PBEsol0 run on MgO6Ta2 in P4_2/mnm, rhenium incorporated on the tantalum sublattice, substitution level 1/8 (remark: doubtful) finished: calculated maximum bandgap in the neighbourhood of the Fermi energy = 2.072 eV [experimental value: undoped MgO6Ta2 (P42/mnm): band gap = 4.28 eV (absorption edge in optical transmission)]
DFT (LDA) run on AsCaMg2P in P3m1 finished: calculated maximum bandgap in the neighbourhood of the Fermi energy = 1.286 eV, calculated electronic gap between occupied and empty levels = 1.286 eV